Simulation summary

According to r2SCAN, ZnPtF6 (P-31c) has an effective mass of electrons of 1.56 mₑ. At the r2SCAN level, tetragonal Co2VSi2 (I4/mmm, No. 139) shows a V/N of 12.1 A^3/atom. According to r2SCAN, tetragonal IrNi5Cu4 (P4/mmm, No. 123) has a density of states within about 0.2 eV of the Fermi energy of 1.180 states/eV per atom. According to HSE06, monoclinic Zn4HgS2Te3 (Cm, No. 8) has a Zn-site bond length averaged over the 4 nearest neighbours of 2.553 angstrom. According to r2SCAN+rVV10, orthorhombic BaCr2O5 (Pmmn, No. 59) (under uniaxial strain of +1.5% in the [001] direction) has a V/N of 13.8 A^3/atom. According to WC, ZnAlPSe (R3m) has an elastic constant C13 of 40.19 GPa, an elastic constant C33 of 140.1 GPa, an elastic constant C44 of 32.46 GPa, a Poisson's ratio νH in the Hill approximation of 0.282, a longitudinal sound speed in the polycrystalline material of 5.641 km s⁻¹ and a vt (polycrystal) of 3.107 km s⁻¹. According to HSE06, Ba3SrGe2O6 (P-3m1) has an enthalpy of formation of -2.37 eV atom⁻¹. According to AM05, rhombohedral FeIr2Zn (R-3m, No. 166) (++−− spin pattern) (remark: doubtful) has a density of states within about 0.4 eV of the Fermi energy of 0.829 states/eV per atom and a ΔE vs. the FM-start solution of 36.63 meV per Fe atom. At the r2SCAN level, tetragonal MgIn2SiN4 (I-42m, No. 121) shows a bulk modulus K of 161 GPa. According to PET-MAD-S 1.6 (machine-learned potential), trigonal Cd2Zn2S3Se (P3m1, No. 156) has a softest optical mode frequency at q = 0 (negative if unstable) of 35.43 cm^-1. At the HSE06 level, rhombohedral Ga4BP5 (R3m, No. 160) (external pressure of 3 GPa) shows a V/N of 18.1 A^3/atom. At the r2SCAN level, trigonal GePbC2 (P3m1, No. 156) shows an enthalpy of formation of 0.99 eV atom⁻¹. According to PBEsol, Rb3NiO2 (P42/mnm) (spins alternating (001) planes) has a net spin moment of 0.00 μB/atom. At the HSE06+D3 level, monoclinic Zr2IClBr4 (Cm, No. 8) (ordered Cm structure with 33% unlike-atom pairs) shows a relative energy E_rel (reference: Amm2 ordering) of 1.118 meV per atom. According to HSE06, rhombohedral YSiO (R-3m, No. 166) (remark: doubtful: it includes the strain energy of another functional's geometry) has an enthalpy of formation of -2.33 eV atom⁻¹. At the TM level, rhombohedral CdGa2AsPO7 (R3, No. 146) shows an effective mass of electrons of 0.81 mₑ. According to PBEsol, tetragonal Sc3HfCd4 (P4/mmm, No. 123) has a V/N of 20.9 A^3/atom. According to HSE06, MAX-phase niobium gallium carbide (under uniaxial strain of +0.5% in the [0001] direction) has a calculated Eg of 0.00 eV. According to LDA, monoclinic Ge7Se6Te (C2/m, No. 12) (remark: doubtful: it includes the strain energy of another functional's geometry) has an enthalpy of formation of -0.20 eV atom⁻¹. At the r2SCAN level, Na4UO5 (I4/m) (+2.25% uniaxial strain along [001], other dimensions held) shows a softest optical mode frequency at q = 0 (negative if unstable) of 119.3 cm^-1, a one-third of the trace of the high-frequency dielectric tensor of 3.285, a direction-averaged n(0) of 1.812 and a signed birefringence (nε − nω) of 0.092. At the HSE06 level, A15 molybdenum shows a calculated Eg of 0.00 eV. Measurements on Mo (Im-3m) find a band gap of 0 eV (a metal, no gap). At the AM05 level, hexagonal Sc3Pd2Ga4 (P-6, No. 174) shows a calculated Eg of 0.00 eV. According to r2SCAN, tetragonal Cr2NiCu (P4/mmm, No. 123) has an enthalpy of formation of 0.17 eV atom⁻¹. At the PBEsol level, HfZrTi2Cu4Si8 (I4mm) shows a V/N of 14.2 A^3/atom. At the RPA@r2SCAN level, Ti3VFe4 (P4/mmm) (remark: doubtful: it includes the strain energy of another functional's geometry) shows an enthalpy of formation of -0.27 eV atom⁻¹. According to rev-vdW-DF2, rhombohedral Sc2SeTe2 (R3m, No. 160) (+2.4% biaxial strain parallel to (0001), zero out-of-plane strain) has an effective mass of electrons of 0.60 mₑ. According to PBEsol, monoclinic TaVSi6C8 (Pm, No. 6) (under uniaxial strain of -1.5% in the [100] direction) has a net spin moment of 0.05 μB/atom. At the LDA level, orthorhombic PtSeO4 (Cmcm, No. 63) shows a V/N of 11.3 A^3/atom. At the r2SCAN level, Ba3MgFe2O9 (P-3m1) shows an effective mass of electrons of 0.62 mₑ. At the PBEsol level, tetragonal CaAg2S2 (I41/amd, No. 141) shows an effective mass of electrons of 0.19 mₑ. According to MACE-MPA-0 (machine-learned potential), cubic Zr7Te (Fm-3m, No. 225) has an enthalpy of formation of -0.18 eV atom⁻¹. According to rev-vdW-DF2, trigonal Ta2SiSeTe (P3m1, No. 156) has a density of states within about 0.2 eV of the Fermi energy of 0.268 states/eV per atom, a VRH shear modulus G of 32.27 GPa, a VRH Young's modulus of 80.64 GPa, an elastic constant C11 of 144.3 GPa, an elastic constant C12 of 34.65 GPa and an elastic constant C13 of 23.62 GPa.